We ran r2SCAN+D3(BJ) on TiRe3S6Te2 [P3m1] and found that its magnetic moment is 0.1 μB per atom.
We ran MGGAC on La2MnCoSi6 [Amm2] (-0.75% biaxial strain in the (001) plane) and found that its D(E) averaged from about 0.2 eV below to about 0.2 eV above EF is 0.409 states/eV per atom.
When Cu2NiTi [#129] is calculated with HSE, the D(E) averaged from about 0.2 eV below to about 0.2 eV above EF is 0.343 states/eV per atom.
When BaIn2O4 [Fd-3m] (at 1.5 GPa) is calculated with r²SCAN, the a-axis lattice constant is 9.616 Å, the density is 6.439 g/cm3, the mean nearest-neighbour (NN) spacing is 2.248 Å, the shortest O nearest-neighbour distance is 2.216 Å, the longest O–neighbour distance in the first coordination sphere is 2.442 Å and the volume change is -1.192 %.
We ran HSE on stannite CdCu2SiTe4 ((001)-plane biaxial strain: +1.5%) and found that its volume is 29 Å³/atom.
We ran GGA-PBEsol on SrCu2Se2 [I4/mmm] and found that its electron effective mass m* is 0.11 m_0.
We ran PET-OMAD-S (machine-learned potential) on Ga5PAsSb3 [#160] ((10-10)-plane biaxial strain: -0.8%) and found that its lowest zone-center optical phonon frequency (negative if imaginary) is 32.90 cm-1.
When Al3CuNiCo [#156] ((11-20)-plane biaxial strain: +0.8%) is calculated with SevenNet-0 (machine-learned potential), the volume is 12 Å³/atom.
We ran r²SCAN on CuNi3 [#166] and found that its magnetic moment is 0.5 μB per atom.
When TaWTi2S8 [P3m1] is calculated with r2SCAN+D3(BJ) (remark: without LO-TO splitting), the top zone-centre optical mode is 421 cm-1.
When Ti2CO [R3m] is calculated with PET-OMAD-S (machine-learned potential), the lowest zone-center optical phonon frequency (negative if imaginary) is 253.6 cm-1.
When Co3Ru3TiTa [#99] is calculated with r²SCAN, the density is 11.43 g/cm3, the mean nearest-neighbour (NN) spacing is 2.573 Å, the a-axis lattice constant is 3.719 Å, the c is 7.447 Å and the average Ti-site bond length (12 nearest neighbors) is 2.646 Å.
When sodium metagallate [#166] ((0001)-plane biaxial strain: +2%) is calculated with GGA-PBEsol (remark: without LO-TO splitting), the top zone-centre optical mode is 533 cm-1.
When RhMo2Ti3 [#123] is calculated with r²SCAN, the density is 7.916 g/cm3, the mean nearest-neighbour (NN) spacing is 2.707 Å, the a-axis lattice constant is 3.118 Å, the c is 9.460 Å and the average Rh-site bond length (14 nearest neighbors) is 2.888 Å.
When PbHg3Se4 [#215] is calculated with r²SCAN, the directionally averaged hole effective mass (harmonic mean) is 1.457 m_0, the highest Γ-point phonon frequency of the simulation cell is 157.7 cm-1 and the mixing enthalpy with respect to F-43m HgSe and F-43m PbSe is 29.12 meV/atom.
We ran PET-OMAD-S (machine-learned potential) on B4P2AsSb [#25] and found that its Debye characteristic temperature from elastic data is 647.6 K.
We ran WC on Cu5YTe [#123] and found that its D(E) averaged from about 0.2 eV below to about 0.2 eV above EF is 0.538 states/eV per atom.
We ran GGA-PBEsol on Sr2RaSe3 [#164] and found that its static dielectric constant is 12.
When CsCl-type KH [Pm-3m] (-1.2% biaxial strain in the (001) plane) is calculated with GGA-PBEsol, the volume is 18 Å³/atom. Measurements on unstrained KH (Fm-3m) find a volume of 23.15 Å³/atom (diffraction).
When SnAlPt [#216] is calculated with PET-OMAD-S (machine-learned potential) (remark: without LO-TO splitting), the top zone-centre optical mode is 227 cm-1.
When Nb2MoCo [P4/mmm] is calculated with HSE, the theoretical VBM–CBM gap is 0.0 eV.
We ran MS2 on AlVTiN [#187] and found that its volume is 12 Å³/atom.
When AlCo2Si [#225] ((110)-plane biaxial strain: +1.6%) is calculated with vdW-DF2, the magnetic moment is 0.3 μB per atom.
We ran r2SCAN+SOC on InTlBa2Br5Cl [#1] (remark: doubtful) and found that its electron effective mass m* is 1.34 m_0.
We ran rVV10 on ordered AuBr0.5I0.5 [#113] and found that its lowest zone-center optical phonon frequency (negative if imaginary) is 20.78 cm-1.
We ran SevenNet-0+D3(BJ) (machine-learned potential) on LiH2I [#11] (remark: doubtful) and found that its heat of formation is -0.7 eV per atom.
We ran rev-vdW-DF2 on Cr3Mo2WB6 [C2] (remark: doubtful: it includes the strain energy of another functional's geometry) and found that its heat of formation is -0.5 eV per atom.
When BaCaBi2O4I2 [Amm2] is calculated with r²SCAN, the electron effective mass m* is 0.60 m_0.
We ran revTPSS on NbV3Ta2 [#166] and found that its volume is 16 Å³/atom.
When SrBa2H3O3Br3 [#146] (+2% strain along the [11-20] axis, no transverse cell relaxation) is calculated with optB88-vdW, the theoretical smallest valence-to-conduction band gap at the same k-point is 4.012 eV.
When ordered Hg0.25Cd0.75Se [#215] is calculated with r2SCAN-L, the volume is 30 Å³/atom.
We ran HSE on MnCo [Pm-3m] (+1.2% biaxial strain in the (110) plane) and found that its magnetic moment is 2.8 μB per atom.